First-principles data

r2SCAN+rVV10 predicts that La4SbAsS2 in P2/m has an elastic constant (C11) of 123 GPa, an elastic constant (C12) of 39.3 GPa, an elastic constant (C13) of 54.5 GPa, an elastic constant (C22) of 127 GPa, an elastic constant (C23) of 55.9 GPa and an elastic constant (C33) of 111 GPa. r²SCAN predicts that Sc$_{2}$Mg$_{2}$Ag intermetallic in I4/mmm has a nearest neighbours (Sc–Ag) of 2.94 Å and a nearest neighbours (Mg–Mg) of 3.04 Å. r2SCAN+U predicts that KTl2UBr6 in #146 has a distance to the next valence band of its spin of 0.00 eV and a distance to the valence top of the other spin of 1.96 eV. r2SCAN+rVV10 gives SrBi$_{2}$Se$_{4}$ (strontium bismuth selenide) in Cmcm a mean Bader basin volume (Sr) of 20.1 Å³, a mean Bader basin volume (Bi) of 23.4 Å³ and a mean Bader basin volume (Se) of 34.5 Å³. r²SCAN gives La$_{5}$Ni$_{5}$Cu$_{2}$ intermetallic in C2/m a resistivity times mean free path along worst axis of 29.7 ×10⁻¹⁶ Ω m². r²SCAN gives Zn$_{6}$Al intermetallic in P4/nbm a resistivity times mean free path along worst axis of 11.2 ×10⁻¹⁶ Ω m². r²SCAN predicts that La3Cu4 in Cmcm has a resistivity times mean free path along worst axis of 19.2 ×10⁻¹⁶ Ω m². r²SCAN gives Pd$_{3}$AuAl$_{2}$ intermetallic in P2$_{1}$/m an elastic constant (C11) of 222 GPa, an elastic constant (C12) of 141 GPa, an elastic constant (C13) of 122 GPa, an elastic constant (C22) of 252 GPa, an elastic constant (C23) of 137 GPa and an elastic constant (C33) of 254 GPa. r2SCAN shifted to the HSE06 gap predicts that K$_{2}$Mg$_{2}$Nb$_{4}$O$_{13}$ (potassium magnesium niobium oxide) in C2/m has an onset of direct absorption at 1 per μm of 4.71 eV, a calculated onset above band gap of 0.23 eV, an onset of direct absorption at 10 per μm of 5.43 eV, a direct absorption at 589 nm of 0.00 per μm and an efficiency of an ideal solar cell 0.5 μm thick by direct absorption of 0.0 %. r²SCAN predicts that Cr2Fe3Al3 in Immm has an electrons per atom (filled shells, Cr 3d) of 5.1, a band centre from the Fermi level (filled shells, Cr 3d) of -2.64 eV, an electrons per atom (filled shells, Fe 3d) of 7.0, a band centre from the Fermi level (filled shells, Fe 3d) of -2.12 eV, an electrons per atom (filled shells, Al 3p) of 2.4 and a band centre from the Fermi level (filled shells, Al 3p) of -3.97 eV. r²SCAN predicts that Co$_{2}$Ir intermetallic in Cmcm has an elastic constant (C44) of 68.4 GPa, an elastic constant (C55) of 117 GPa and an elastic constant (C66) of 100 GPa. r2SCAN+rVV10 predicts that Ag$_{3}$(PF$_{6}$)F$_{2}$ in C222 has an electrons per atom (filled shells, Ag 4d) of 9.9, a band centre from the valence band top (filled shells, Ag 4d) of -1.52 eV, an electrons per atom (filled shells, P 3p) of 0.8, a band centre from the valence band top (filled shells, P 3p) of -8.47 eV, an electrons per atom (filled shells, F 2p) of 5.6 and a band centre from the valence band top (filled shells, F 2p) of -4.83 eV. HSE06 predicts that K$_{4}$Tb$_{3}$HoS$_{8}$ (potassium terbium holmium sulfide) in R$\bar{3}$m (remark: 4f levels left out) has a calculated band gap of 3.20 eV. In experiments on RbCuO (I4/mmm), the volume is 22.04 Å³/atom (diffraction). r²SCAN predicts that RbCuO (rubidium copper oxide) in I4/mmm has a volume of 21.8 Å³ per atom. HSE06 predicts that Ag5PtCl12 in #2 has a calculated least direct gap of 1.19 eV and a calculated band gap with spin-orbit coupling of 1.14 eV. r2SCAN+rVV10 predicts that La$_{8}$GeAs$_{3}$Se$_{4}$ in R$\bar{3}$m has a band centre from the Fermi level (filled shells, Se 4p) of -4.15 eV.